Simulation summary

Within hybrid DFT (HSE06), LiAlN [P-3m1, no. 164] is found to have a theoretical energy gap of 1.25 eV.
Within DFT (r2SCAN), SiC [R-3m] is found to have a shear modulus of 195 GPa and a tensile modulus of 452 GPa. In experiments on SiC (phase not stated), the shear modulus is 192 GPa (ceramic, armour-grade tile, density 3.154 g/cm3, ultrasonic). In experiments on SiC (α, P63mc), the Young's modulus is 490 GPa (single crystal, whisker, tensile modulus along whisker axis).
Within DFT (r2SCAN), the PdSn2(331) surface [Fm-3m, no. 225] is found to have a surface energy per unit area of 0.66 J/m^2.
Within hybrid DFT (HSE06), Rb12SiTe3F10 [Im-3m, no. 229] is found to have a ΔE_f of -2.37 eV per atom.
Within DFT (r2SCAN), KCaBiF6 [Cmcm] is found to have a shear modulus of 31 GPa and a tensile modulus of 81 GPa.
Cd3Sb2O6 [P-1, no. 2] was studied in DFT (r2SCAN), where its density ρ equals 6.34 g/cm^3, its E_hull (compound itself excluded from the hull) equals 104 meV/atom and its cohesive energy equals 3.52 eV per atom.
Y4Mg3Si2 [P2/m, no. 10] was studied in DFT (r2SCAN) (remark: the magnetic order is undecided), where its largest atom-resolved magnetic moment equals 0.07 Bohr magnetons, its μ_0M equals 0.01 T, its magnitude of the spin polarisation P at the Fermi energy equals 1 % and its E(lowest non-FM order) − E(FM) equals 1 meV per magnetic atom.
Within DFT (r2SCAN), HfTi14Sn4TcO40 [P-1] is found to have a magnetic moment of 0.00 μB per atom.
Within DFT (r2SCAN), the Ti5O(311) surface [C2/c, no. 15] is found to have a WF of 3.94 eV.
Within r2SCAN+rVV10, Ti2Nb21S43 [R3] (remark: the magnetic order is undecided) is found to have a magnetic moment of 0.01 μB per atom.
Within DFT (r2SCAN), bixbyite indium oxide is found to have a magnetic moment of 0.00 μB per atom.
Within DFT (r2SCAN), the (001) surface of Si9O4N7 [P21] is found to have an ionization energy of 5.25 eV.
Within RPBE, the Y3Mn2Co4(103) surface [I41/amd, no. 141] is found to have an adsorption energy of intact N2 (RPBE) of -1.22 eV.
the wolframite-type scandium tantalate(11-1) surface (on: cation) was studied in DFT (r2SCAN), where its adsorption energy of H2O at a cation site equals -1.49 eV, its adsorption energy of NH3 at a cation site equals -1.35 eV and its relative energy of adsorption ΔE_ad(H2O) − ΔE_ad(NH3) at a surface metal or metalloid ion equals -0.14 eV.
Y3InSe6 [Pnnm] was studied in hybrid DFT (HSE06), where its theoretical energy gap equals 1.45 eV.
Within DFT (r2SCAN), ScGe3Nb10S20 [C2/m, no. 12] is found to have a mean atomic volume of 19.3 Å3/atom.
Within DFT (r2SCAN), LiTaNb2 [Cmme, no. 67] is found to have a bulk modulus B of 83 GPa.
potassium metatitanate [Cc, no. 9] was studied in DFT (r2SCAN), where its mean atomic volume equals 17.9 Å3/atom.
Within r2SCAN+U, copper metavanadate [P-1, no. 2] is found to have a theoretical smallest direct band-gap energy E_g,dir of 1.59 eV.
ScGa3Al2 [P4/mmm] was studied in DFT (r2SCAN), where its bulk modulus B equals 82 GPa.
Pt3In2 [Pnma, no. 62] was studied in DFT (r2SCAN), where its theoretical energy gap equals 0.00 eV. In the lab, Pt3In2 (P63/mmc) shows a band gap of 0 eV (a metal, no gap).
the LaNi2Si2(112) surface [I4/mmm, no. 139] (non-spin-polarized) was studied in DFT (r2SCAN), where its WF equals 3.83 eV.
La4Y2O9 [C2/m, no. 12] was studied in DFT (r2SCAN), where its bulk modulus B equals 136 GPa.
the CdS2(001) surface [Pnnm, no. 58] was studied in r2SCAN+rVV10, where its surface energy per unit area equals 0.58 J/m^2.